Calculated properties

MgAgAs-type LuNiSb, under 2 GPa pressure by DFT (LDA) => cell volume per atom 18.6 Å^3/atom; vs measured: LuNiSb (F-43m) at ambient pressure: volume = 20.04 Å³/atom (diffraction)
ScVO2Cl2 in Pmm2, orthorhombic by HSE12 => calculated bandgap energy 3.37 eV
NbCu2Pt in P4/mmm, tetragonal by PBEsol+SOC (remark: doubtful: it includes the strain energy of another functional's geometry) => formation energy per atom 0.01 eV per atom
PtAg3 in Pm-3m by rVV10 (remark: without LO-TO splitting) => ω_max(Γ) 170 cm⁻¹
LiSeAsS in Pm, monoclinic by PET-OMAD-S (machine-learned potential) => bulk modulus K 34 GPa
cubic copper(I) nitride, +1.5% uniaxial strain parallel to [111] by DFT (r2SCAN) => min. optical phonon freq. at Γ (imag. as negative) 87.48 cm⁻¹
BaSrGa in F-43m, cubic by DFT (PBEsol) => electronic DOS in a window of about ±0.2 eV centered on the Fermi energy 1.132 states/eV per atom, mean magnitude of the group velocity on the Fermi surface 2.784 10⁵ m/s, isotropic shear modulus μ (Hill approximation) 11.14 GPa, aggregate Young's modulus Y (VRH) 28.35 GPa, elastic constant C11 45.03 GPa, elastic constant C12 8.59 GPa
ordered In0.25Ga0.75P0.5Sb0.5 in C2, monoclinic by DFT (r2SCAN) (remark: without LO-TO splitting) => ω_max(Γ) 350 cm⁻¹
Rb3TaS2Se2 in Fmm2, orthorhombic by DFT (r2SCAN) => average electron effective mass 1.06 m_0
Na2PdO2 in R-3m by SevenNet-0 (machine-learned potential) (remark: doubtful: it relaxed to a cell whose proportions differ from the given one's by over 8%; without LO-TO splitting) => ω_max(Γ) 259 cm⁻¹
RbSbTe2 in R3m by DFT (r2SCAN) => directional harmonic mean hole mass ⟨1/mh*⟩⁻¹ 1.019 m_0
Cs2ZnO2 in I4/mmm, tetragonal by DFT (PBEsol) => low-frequency dielectric constant 9.1
HfO2 in P42/nmc, +1.2% biaxial strain in the (100) plane by hybrid DFT (HSE06) => calculated bandgap energy 6.31 eV; vs measured: unstrained HfO2 (phase not stated): band gap = 5.9 eV
Zr2NbCo2 in Immm, orthorhombic, (001) plane strained biaxially by +3.6%, remaining dimensions unchanged by MACE-MPA-0 (machine-learned potential) => min. optical phonon freq. at Γ (imag. as negative) 75.57 cm⁻¹
B2AsP in P-4m2, tetragonal by CAM-B3LYP => calculated Eg (direct) 4.977 eV
hexagonal hafnium diboride, -3% uniaxial strain parallel to [11-20] by rev-vdW-DF2 => cell volume per atom 9.7 Å^3/atom; vs measured: unstrained HfB2 (P6/mmm): volume = 9.90 Å³/atom (diffraction)
Mg2Pd3In in R-3m, rhombohedral by DFT (PBEsol) (remark: without LO-TO splitting) => ω_max(Γ) 303 cm⁻¹
ordered Rb0.25K0.5Na0.25Br in P2/m, monoclinic, keeping the RbK2NaI4 lattice by DFT (PBEsol) => calculated bandgap energy 3.70 eV
MgSc2SnO6 in R3, rhombohedral by DFT (LDA) => formation energy per atom -3.07 eV per atom
Au2Al2SeTe3 in P3m1 by r²SCAN+rVV10 (remark: doubtful: it relaxed to a cell whose proportions differ from the given one's by over 8%; without LO-TO splitting) => ω_max(Γ) 387 cm⁻¹
MoSnS2Se2 in Pm by r²SCAN+rVV10 => cell volume per atom 22.8 Å^3/atom
Ag2Au in I4/mmm, +2% biaxial strain in the (001) plane by DFT (PBEsol) => cell volume per atom 16.8 Å^3/atom
Cs2K2OAt2 in I4/mmm, tetragonal, keeping the Cs2Rb2OAt2 lattice by PBE0 (remark: without LO-TO splitting) => ω_max(Γ) 283 cm⁻¹
LaTlO3 in P63/mmc, hexagonal, keeping the LaInO3 lattice by GAM => average high-frequency dielectric constant 5.128, directionally averaged long-wavelength refractive index 2.264, signed birefringence (nε − nω) -0.015